Computed values

At the HSE level, Sc2CdO4 in R3m, No. 160 shows a computed band gap E_g of 3.73 eV.

According to PET-OMAD-S (machine-learned potential), TiGeO4 in P21/c, No. 14 has a volume per atom of 9.9 A^3/atom.

At the r²SCAN level, RbCuO2 in Cmcm, No. 63 (cell parameters taken from CsCuO2) shows an average nearest-neighbor distance of 2.091 Å and a ⟨d⟩ from the Rb site to its 6 NNs of 3.078 Å.

At the LDA level, Ca2V2O7 in C2/m (remark: doubtful: it includes the strain energy of another functional's geometry) shows a ΔE_f of -3.08 eV/atom. Experimentally, Ca2V2O7 (P-1) has a formation enthalpy of -3083 kJ/mol (298 K, Kubaschewski's thermochemical tables).

According to HSE, Zr2TiAg in P4/mmm has a ΔE_f of -0.04 eV/atom.

According to r2SCAN+SOC, LaRu2Si2N in I4/mmm (-3% uniaxial strain along [110]) has a near-Fermi-level density of states (DOS, window half-width ≈ 0.2 eV) of 0.291 states/eV per atom, a strain energy of 9.343 meV/atom and a longitudinal stress in uniaxial tension (+) or compression (−) of -6.467 GPa.

At the r²SCAN level, SrO in F-43m, No. 216 (cell parameters taken from BaO) shows an average nearest-neighbor distance of 2.565 Å and a ⟨d⟩ from the Sr site to its 4 NNs of 2.565 Å.

According to rVV10, ordered WSe1.25Te0.75 in P3m1, No. 156 (+3% [1-100] uniaxial strain) has a wavenumber of the lowest-lying optical phonon at the Brillouin zone centre (negative if imaginary) of 13.23 cm⁻¹.

At the MEAM (force field) level, Pt3Al in Pm-3m (+0.8% biaxial strain in the (110) plane) shows a strain energy of 2.035 meV/atom and a mean biaxial stress (tension positive) of 2.802 GPa.

According to HSE, Ni8AgAu in P2/m, No. 10 (remark: doubtful: the cell isn't fully relaxed) has a near-Fermi-level density of states (DOS, window half-width ≈ 0.4 eV) of 0.347 states/eV per atom, a spin polarization around the Fermi energy of -41.21 %, a highest spin moment of any atom of 1.009 μ_B and an alloy formation enthalpy from the R-3m parent compounds Ni4Ag and Ni4Au of -12.88 meV/atom.

According to r²SCAN, Ta3Sb in Pm-3m, No. 221 (remark: doubtful) has a near-Fermi-level density of states (DOS, window half-width ≈ 0.2 eV) of 0.239 states/eV per atom and a mean Fermi velocity ⟨v_F⟩ of 3.696 10⁵ m/s.

According to HSE, ZrNiCu in I4mm (remark: doubtful: the k-mesh, or the interpolation on it, may be too coarse) has a near-Fermi-level density of states (DOS, window half-width ≈ 0.2 eV) of 0.337 states/eV per atom and a mean Fermi velocity ⟨v_F⟩ of 5.691 10⁵ m/s.

According to vdW-DF2, VMoN in P4/nmm, No. 129 has a computed band gap E_g of 0.00 eV.

According to LDA, CoAl4 in I4/mmm, No. 139 has a volume per atom of 13.9 A^3/atom.

At the r2SCAN+D4+SOC level, HgP2 in Pna21, No. 33 (-1.5% [001] uniaxial strain) shows a volume per atom of 22.4 A^3/atom.

At the PET-OMAD-S (machine-learned potential) level, Cd2HgZnTe4 in P3m1, No. 156 shows a compression modulus of 42 GPa.